DFT results

With DFT (PBEsol), we obtain for Fe4 Mn3 Ni1 (No. 12) an electronic DOS in a window of about ±0.2 eV centered on the Fermi energy of 1.323 states/eV per atom, a spin polarization near the Fermi level of 13.48 % and a maximum local spin moment of 2.295 μB. Calculations on ordered Ge0.5Si0.5O2 (No. 173) (at 12 GPa) with GW (G0W0 from PBE) yield a calculated band gap of 7.58 eV. With PET-OMat-S (machine-learned potential), we obtain for Au3 Co3 Fe2 (No. 99) a c44 of 65.61 GPa, a VRH Poisson's ratio of 0.355, an isotropic aggregate VP of 4.061 km s⁻¹, a vt (polycrystal) of 1.927 km s⁻¹ and a Debye temperature (elastic) of 268.0 K. Calculations on Al4 Cu1 Pt1 (No. 123) (at 6 GPa) with EAM (force field) yield a volume per atom of 16.1 Å³ per atom. Calculations on Cd4 Hg2 S5 Se1 (No. 156) (+1.5% biaxial strain in the (11-20) plane) with revPBE+D3(BJ) (remark: doubtful: it includes the strain energy of another functional's geometry) yield an elastic strain energy of 1.330 meV per atom. Calculations on ordered Rb0.5Li0.5TaO3 (No. 155) with MACE-MPA-0 (machine-learned potential) yield a volume per atom of 12.8 Å³ per atom. Calculations on ordered In0.75Ga0.25Te0.5Se0.5 (No. 156) (+1% biaxial strain in the (0001) plane) with PET-OMAD-S+D3(BJ) (machine-learned potential) yield a volume per atom of 29.3 Å³ per atom. With PBEsol+D3(BJ)+U, we obtain for ordered Hg0.5Zn0.5S (No. 186) a hole effective mass (harmonic mean over directions) of 0.177 m_0. Calculations on Hf1 N3 Ti1 V1 (No. 156) (on the lattice of HfTiNbN3) with DFT (PBE) yield an electronic DOS in a window of about ±0.2 eV centered on the Fermi energy of 0.506 states/eV per atom. Calculations on Hf4Nb5Fe4Sn (I4/mcm) with DFT (PBE) yield a ΔHf of -0.10 eV per atom. Calculations on Ti1 W1 Zn6 (No. 123) with PET-OMat-S (machine-learned potential) yield a Hill-averaged shear modulus GH of 67.77 GPa, a VRH-averaged elastic modulus E of 170.1 GPa, a c11 of 176.6 GPa, a c12 of 87.18 GPa, a c13 of 84.88 GPa and a c33 of 175.2 GPa. With DFT-LDA, we obtain for Ir1 Ni1 Pt2 Si2 (No. 166) (at 8 GPa) a volume per atom of 13.9 Å³ per atom. With PBE+D3(BJ), we obtain for C1 Si3 (No. 160) a wavenumber of the lowest-lying optical phonon at the Brillouin zone centre (negative if imaginary) of 145.3 cm^-1. With Stillinger-Weber (force field), we obtain for zinc-blende ZnS (F-43m) (-1.6% uniaxial strain along [001]) a wavenumber of the lowest-lying optical phonon at the Brillouin zone centre (negative if imaginary) of 473.8 cm^-1. With HSEsol, we obtain for a two-dimensional (2D) nanosheet of ordered W0.5Mo0.5Se2 a calculated direct gap Eg,dir of 1.975 eV. With SevenNet-l3i5 (machine-learned potential), we obtain for Ni1 Pt1 Ru2 Si8 (No. 160) a wavenumber of the lowest-lying optical phonon at the Brillouin zone centre (negative if imaginary) of 50.26 cm^-1. Calculations on Au1 Cu3 Sn4 (No. 12) (-2.25% biaxial strain in the (001) plane) with PET-MAD-S 1.6 (machine-learned potential) yield a volume per atom of 19.3 Å³ per atom. With MACE-MPA-0 (machine-learned potential), we obtain for rhombohedral LaGaO3 (-1.5% biaxial strain in the (0001) plane) an elastic strain energy of 6.196 meV per atom and a mean in-plane stress σ∥ (positive = tensile) of -5.561 GPa. With DFT (PBE), we obtain for ordered Cd0.5Zn0.5S (No. 156) a volume per atom of 23.1 Å³ per atom. With DFT (PBE), we obtain for B4 Ni1 Sc1 (No. 55) a magnetization M of 0.00 Bohr magnetons per atom. Calculations on α-PbO2-type MgF2 with PBE+D3(BJ) (remark: doubtful) yield a hole effective mass (harmonic mean over directions) of 2.362 m_0. Calculations on TiMo (Cmmm) with MACE-MPA-0 (machine-learned potential) yield a volume per atom of 16.0 Å³ per atom. Calculations on Pt2 Si3 V1 (No. 26) (+2.4% biaxial strain in the (001) plane, other dimensions held) with DFT (PBEsol) yield an electronic DOS in a window of about ±0.4 eV centered on the Fermi energy of 0.387 states/eV per atom, an elastic strain energy of 20.72 meV per atom and a mean in-plane stress σ∥ (positive = tensile) of 9.371 GPa. Calculations on La1 N1 O2 Zr1 (No. 51) (at 10 GPa) with r2SCAN meta-GGA (remark: doubtful) yield a hole effective mass (harmonic mean over directions) of 0.648 m_0. With DFT (PBEsol), we obtain for N1 Sc1 (No. 194) (started as P63/mmc) a ΔHf of -1.85 eV per atom. Experiment gives N1 Sc1 (NaCl type, Fm-3m) a formation enthalpy of -297.9 kJ/mol (298 K). Calculations on Co3 Ni1 Si8 (No. 65) (at 16 GPa) with rSCAN yield a calculated band gap of 0.00 eV. With r2SCAN meta-GGA, we obtain for Fe2 O5 Rb6 (No. 8) a maximum local spin moment of 3.490 μB. With DFT (PBE), we obtain for rock-salt HfN an electronic DOS in a window of about ±0.2 eV centered on the Fermi energy of 0.312 states/eV per atom and an average Fermi velocity of 10.70 10⁵ m/s. Calculations on Al4 O7 Sr1 (No. 15) (-2.4% uniaxial strain along [100]) with DFT (PBEsol) yield a cell length a of 12.78 Å, a lattice parameter b of 9.105 Å, a unit-cell parameter c of 5.568 Å, a D_calc of 3.278 g/cm^3, a mean NN distance of 1.811 Å and a minimum distance from O to its nearest neighbors of 1.731 Å. Experiment gives Al4 O7 Sr1 (C2/c) a = 13.039, b = 9.011, c = 5.536 Å (crystal structure refinement, on the paper's own axes). Experiment gives Al4 O7 Sr1 (β, orthorhombic, Cmme) a density of 4.84 g/cm³ (single crystal, X-ray density, phase prepared at high pressure). With r2SCAN meta-GGA, we obtain for ordered SrHf0.5Ti0.5O3 (No. 38) (+1.2% uniaxial strain along [100]) a cell length a of 8.056 Å, a lattice parameter b of 5.696 Å, a unit-cell parameter c of 5.721 Å, a D_calc of 6.295 g/cm^3, a mean NN distance of 2.098 Å and a minimum distance from Sr to its nearest neighbors of 2.713 Å. Calculations on ordered SnHf0.5Ti0.5O3 (No. 107) with mBJ yield a hole effective mass (harmonic mean over directions) of 0.571 m_0. Calculations on SnSi4C5 (I-4m2) with r2SCAN meta-GGA (remark: doubtful) yield a hole effective mass (harmonic mean over directions) of 0.516 m_0.